{"compound": "NiFe2F7", "space_group": "C2", "method": "r2SCAN+U", "net magnetic moment μ [μ_B/atom]": 0.70}
{"compound": "ScBeSiP", "space_group": "P4/nmm", "method": "DFT-r2SCAN", "bulk modulus B_0 [GPa]": 97}
{"compound": "Lu2MoO6", "space_group": "I-42m", "method": "DFT-r2SCAN", "net magnetic moment μ [μ_B/atom]": 0.00}
{"compound": "LiOsO3", "space_group": "R-3", "method": "DFT-r2SCAN", "largest local moment [Bohr magnetons]": 1.41, "saturation magnetisation μ_0M_s [T]": 0.65}
{"compound": "BeP2O6", "space_group": "C2", "method": "DFT-r2SCAN", "cell volume per atom [Å³ per atom]": 16.6, "expt.": "BeP2O6 (P21/c): volume 11.51 Å³/atom (diffraction)"}
{"compound": "Cs3SrBr5", "space_group": "C2/c", "system": "temperature: 200", "method": "Boltzmann equation in r2SCAN+rVV10", "average frequency-normalised phonon linewidth at 200 K (Boltzmann transport, r2SCAN) [%]": 5.2, "wave-like tunneling fraction of the lattice thermal conductivity at 200 K from the Boltzmann transport equation with r2SCAN [%]": 57}
{"compound": "Ir3Hg2Zn", "space_group": "P4/mmm", "method": "DFT-r2SCAN", "E_f [eV atom⁻¹]": 0.37}
{"compound": "MnFePt2", "space_group": "I4/mmm", "method": "r2SCAN+rVV10", "mass per unit volume [g/cm^3]": 14.73, "E_compound − E_competing phases [meV/atom]": 24, "cohesive energy per atom [eV atom⁻¹]": 5.68, "DOS at E_F [per eV per atom]": 0.38}
{"compound": "SrAu2In", "space_group": "Cmcm", "method": "DFT-PBE", "E_f [eV atom⁻¹]": -0.58}
{"compound": "U2As3Se", "space_group": "P4mm", "method": "DFT-r2SCAN", "largest local moment [Bohr magnetons]": 2.28, "saturation magnetisation μ_0M_s [T]": 0.00, "absolute spin polarisation at the Fermi level [%]": 0.0, "energy by which FM order is favored over the best competing order [meV per magnetic atom]": -7}
{"compound": "ZnTe", "space_group": "P63/mmc", "method": "DFT-PBE", "E_f [eV atom⁻¹]": -0.15, "expt.": "ZnTe (F-43m): formation enthalpy -28.1 kcal/mol (298 K)"}
{"compound": "W7Os3B2C6", "space_group": "P-6m2", "system": "compare: mixture", "method": "BEEF-vdW", "BEEF-vdW formation energy [eV atom⁻¹]": -0.136, "BEEF-vdW ensemble standard deviation of the formation energy [eV atom⁻¹]": 0.113, "spread in the energy relative to the mixture of competing phases [meV/atom]": 13, "proportion of ensemble members predicting it to be more stable than the competing-phase mixture [%]": 21}
{"compound": "NaLa2RhO6", "space_group": "P21/c", "system": "species: O2", "method": "DFT-r2SCAN", "reaction energy for O2 evolution [eV per molecule]": 1.49, "relative mass loss Δm/m_0 for the first O2 release step [%]": 1.6}
{"compound": "Li2SrGeSe4", "space_group": "I-42m", "method": "DFT-r2SCAN", "cell volume per atom [Å³ per atom]": 24.3}
{"compound": "LaMnGe3", "space_group": "P6_3/mmc", "method": "DFT-r2SCAN", "calculated band gap [eV]": 0.00}
{"compound": "ThReOsP2", "space_group": "P4/nmm", "method": "DFT-r2SCAN", "mass per unit volume [g/cm^3]": 13.15, "cohesive energy per atom [eV atom⁻¹]": 6.48, "DOS at E_F [per eV per atom]": 0.523}
{"compound": "LiAlS2", "space_group": "Pna2_1", "method": "an optimally tuned hybrid", "calculated band gap [eV]": 6.44}
{"compound": "Mo5As4", "space_group": "I4/m", "method": "DFT-r2SCAN", "mass per unit volume [g/cm^3]": 8.49, "E_compound − E_competing phases [meV/atom]": -80, "cohesive energy per atom [eV atom⁻¹]": 4.72, "DOS at E_F [per eV per atom]": 0.41}
{"compound": "CuCr2O7", "space_group": "Cmcm", "method": "r2SCAN+U", "net magnetic moment μ [μ_B/atom]": 0.00}
{"compound": "MnNiRuSn", "space_group": "F-43m", "method": "DFT-r2SCAN", "E_f [eV atom⁻¹]": -0.21}
{"compound": "maslovite (BiPtTe)", "method": "DFT-r2SCAN", "mass per unit volume [g/cm^3]": 11.62, "E_compound − E_competing phases [meV/atom]": -9, "cohesive energy per atom [eV atom⁻¹]": 3.78, "DOS at E_F [per eV per atom]": 0.47, "expt.": "BiPtTe (maslovite, Pa-3): density 11.81 g/cm³"}
{"compound": "Cs3RhO3", "space_group": "P-1", "method": "DFT-r2SCAN", "cell volume per atom [Å³ per atom]": 23.8}
{"compound": "Li4Cr2TcO7", "space_group": "P1", "method": "r2SCAN+rVV10", "remark": "the magnetic order is undecided", "net magnetic moment μ [μ_B/atom]": 0.21}
{"compound": "Tl3NbS4", "space_group": "I-43m", "method": "r2SCAN+rVV10", "E_f [eV atom⁻¹]": -0.77}
{"compound": "Mn2TaO6", "space_group": "Cmmm", "method": "r2SCAN+U", "mass per unit volume [g/cm^3]": 6.78, "E_compound − E_competing phases [meV/atom]": 27, "DOS at E_F [per eV per atom]": 0.13}
{"compound": "YbBi2Te4", "space_group": "I4_1/amd", "method": "DFT-r2SCAN", "E_f [eV atom⁻¹]": -0.62}
{"compound": "KCaScF6", "space_group": "Imma", "system": "spin-restricted", "method": "DFT-r2SCAN", "calculated band gap [eV]": 7.32}
{"compound": "LuBiSe3", "space_group": "Fddd", "method": "r2SCAN+rVV10", "E_f [eV atom⁻¹]": -1.24}
{"compound": "Rb2HfZr3O9", "space_group": "P2_1/m", "method": "DFT-r2SCAN", "net magnetic moment μ [μ_B/atom]": 0.00}
{"compound": "Ti3O", "space_group": "R-3m", "method": "DFT-PBEsol", "net magnetic moment μ [μ_B/atom]": 0.00}
{"compound": "CaBeSiO4", "space_group": "I-4", "method": "DFT-r2SCAN", "E_f [eV atom⁻¹]": -3.17}
{"compound": "ordered Mg0.25Cd0.75", "space_group": "R-3m", "method": "DFT-r2SCAN", "E_f [eV atom⁻¹]": -0.02, "expt.": "Cd3Mg (P63/mmc): formation enthalpy -20.8 kJ/mol (298 K)"}